1. Ti2W2AlC3 (titanium tungsten aluminum carbide) in P3m1, #156, +0.5% biaxial strain in the (0001) plane: DFT (r2SCAN) cell volume per atom 12 Å³/atom
2. Ni-Cu-In compound NiCu7In4 in P-3m1, #164: DFT (r2SCAN) cell volume per atom 15 Å³/atom
3. AuInI4 (gold indium iodide) in C2/m, #12, at 1 GPa: MACE-MPA-0+D3(BJ) (machine-learned potential) cell volume per atom 32 Å³/atom
4. Sr2AlNbO6 (strontium aluminum niobium oxide) in P4/mmm, #123: DFT (PBE) cell volume per atom 12 Å³/atom
5. SnGe (tin germanide) in R-3m, #166, +1% biaxial strain in the (0001) plane: revTPSS cell volume per atom 30 Å³/atom
6. SiGe3O8 in Pmmm, #47: DFT (PBE) cell volume per atom 9 Å³/atom
7. MgZnSi2O6 in R3, #146, +1.5% biaxial strain in the (10-10) plane: MACE-MPA-0 (machine-learned potential) cell volume per atom 9 Å³/atom
8. SnSi11 in C2: DFT (r2SCAN) cell volume per atom 21 Å³/atom
9. NaSH in Pbcm, #57: PBE+D3(BJ) cell volume per atom 16 Å³/atom
10. CuIn4GaS8 (copper indium gallium sulfide) in F-43m, #216, -2% biaxial strain in the (111) plane: DFT (PBE) cell volume per atom 21 Å³/atom
11. HfTiW2Si4 (hafnium titanium tungsten silicide) in Pmm2, #25: DFT (PBE) cell volume per atom 16 Å³/atom
12. LiNiOS in P3m1, #156: DFT (PBEsol) cell volume per atom 11 Å³/atom
13. TaCrMo2N4 (tantalum chromium molybdenum nitride) in P-6m2, #187: DFT (r2SCAN) cell volume per atom 10 Å³/atom
14. InTaSe4 in P-6m2, at 0.5 GPa: r2SCAN+D3(BJ) cell volume per atom 23 Å³/atom
15. Nb-Co-Cu compound NbCoCu in Imma, #74, -1.2% uniaxial strain along [001]: DFT (PBEsol) cell volume per atom 13 Å³/atom
16. AgAsO3 in R3m: WC cell volume per atom 14 Å³/atom; vs measured: AgAsO3 (Pca21): volume = 13.57 Å³/atom (diffraction)